{"compound": "CsAgYBr6", "space_group": "C2", "method": "r2SCAN+rVV10 shifted to the HSE06 gap", "refractive index in the long-wavelength limit": 1.96, "clamped-ion dielectric permittivity ε(∞)": 3.85, "index of refraction at 589 nm": 2.34, "static electronic birefringence": 0.354, "birefringence value (Δn) at λ = 589 nm": 1.175, "absorption threshold for vertical transitions at α = 1 μm⁻¹ [eV]": 1.29}
{"compound": "Ag2PbRuCl8", "space_group": "P-1", "method": "r2SCAN+rVV10 shifted to the HSE06 gap", "refractive index in the long-wavelength limit": 2.81, "clamped-ion dielectric permittivity ε(∞)": 7.92, "index of refraction at 589 nm": 1.85, "static electronic birefringence": 0.741, "birefringence value (Δn) at λ = 589 nm": 0.615, "absorption threshold for vertical transitions at α = 1 μm⁻¹ [eV]": 0.90}
{"compound": "Rb2LaBiSe4", "space_group": "P2/m", "method": "r2SCAN+rVV10 shifted to the HSE06 gap", "refractive index in the long-wavelength limit": 2.56, "clamped-ion dielectric permittivity ε(∞)": 6.55, "index of refraction at 589 nm": 2.84, "static electronic birefringence": 0.229, "birefringence value (Δn) at λ = 589 nm": 0.370, "absorption threshold for vertical transitions at α = 1 μm⁻¹ [eV]": 2.69}
{"compound": "Tb3YN4", "space_group": "Cmmm", "method": "r2SCAN shifted to the HSE06 gap", "refractive index in the long-wavelength limit": 3.12, "clamped-ion dielectric permittivity ε(∞)": 9.74, "index of refraction at 589 nm": 2.89, "static electronic birefringence": 0.003, "birefringence value (Δn) at λ = 589 nm": 0.004, "absorption threshold for vertical transitions at α = 1 μm⁻¹ [eV]": 1.14}
{"compound": "CaLa2HfO6", "space_group": "R3", "method": "r2SCAN shifted to the HSE06 gap", "refractive index in the long-wavelength limit": 1.98, "clamped-ion dielectric permittivity ε(∞)": 3.94, "index of refraction at 589 nm": 2.02, "static electronic birefringence": 0.050, "birefringence value (Δn) at λ = 589 nm": 0.052, "Abbe coefficient": 41}
{"compound": "Rb2P3", "space_group": "Fmmm", "method": "r2SCAN+rVV10 shifted to the HSE06 gap", "refractive index in the long-wavelength limit": 2.44, "clamped-ion dielectric permittivity ε(∞)": 5.95, "index of refraction at 589 nm": 3.21, "static electronic birefringence": 0.655, "birefringence value (Δn) at λ = 589 nm": 1.575, "absorption threshold for vertical transitions at α = 1 μm⁻¹ [eV]": 1.82}
{"compound": "Gd2ZnPo2O6(SO4)2", "space_group": "P-1", "method": "r2SCAN shifted to the HSE06 gap", "refractive index in the long-wavelength limit": 1.87, "clamped-ion dielectric permittivity ε(∞)": 3.49, "index of refraction at 589 nm": 1.90, "static electronic birefringence": 0.082, "birefringence value (Δn) at λ = 589 nm": 0.092, "Abbe coefficient": 44}
{"compound": "C9H6AuClN3PS3", "space_group": "P-1", "method": "r2SCAN+rVV10 shifted to the HSE06 gap", "refractive index in the long-wavelength limit": 1.95, "clamped-ion dielectric permittivity ε(∞)": 3.81, "index of refraction at 589 nm": 2.01, "static electronic birefringence": 0.250, "birefringence value (Δn) at λ = 589 nm": 0.265, "Abbe coefficient": 21}
{"compound": "AuScS2", "space_group": "R-3m", "method": "r2SCAN shifted to the HSE06 gap", "refractive index in the long-wavelength limit": 2.55, "clamped-ion dielectric permittivity ε(∞)": 6.53, "index of refraction at 589 nm": 2.75, "static electronic birefringence": 0.296, "birefringence value (Δn) at λ = 589 nm": 0.309, "absorption threshold for vertical transitions at α = 1 μm⁻¹ [eV]": 3.12}
{"compound": "GdScO3", "space_group": "Pnma", "measured": "GdScO3 (Pnma): refractive index 2.17 (film, ellipsometry at 400 nm)", "method": "r2SCAN shifted to the HSE06 gap", "refractive index in the long-wavelength limit": 2.02, "clamped-ion dielectric permittivity ε(∞)": 4.08, "index of refraction at 589 nm": 2.05, "static electronic birefringence": 0.046, "birefringence value (Δn) at λ = 589 nm": 0.049, "Abbe coefficient": 46}
{"compound": "Sb4O5Cl2", "space_group": "P21/c", "method": "r2SCAN+rVV10 shifted to the HSE06 gap", "refractive index in the long-wavelength limit": 2.17, "clamped-ion dielectric permittivity ε(∞)": 4.69, "index of refraction at 589 nm": 2.26, "static electronic birefringence": 0.097, "birefringence value (Δn) at λ = 589 nm": 0.115, "Abbe coefficient": 17}
{"compound": "InS (indium monosulfide)", "space_group": "R-3m", "method": "r2SCAN shifted to the HSE06 gap", "refractive index in the long-wavelength limit": 3.25, "clamped-ion dielectric permittivity ε(∞)": 10.6, "index of refraction at 589 nm": 3.97, "static electronic birefringence": 0.479, "birefringence value (Δn) at λ = 589 nm": 0.552, "absorption threshold for vertical transitions at α = 1 μm⁻¹ [eV]": 1.49}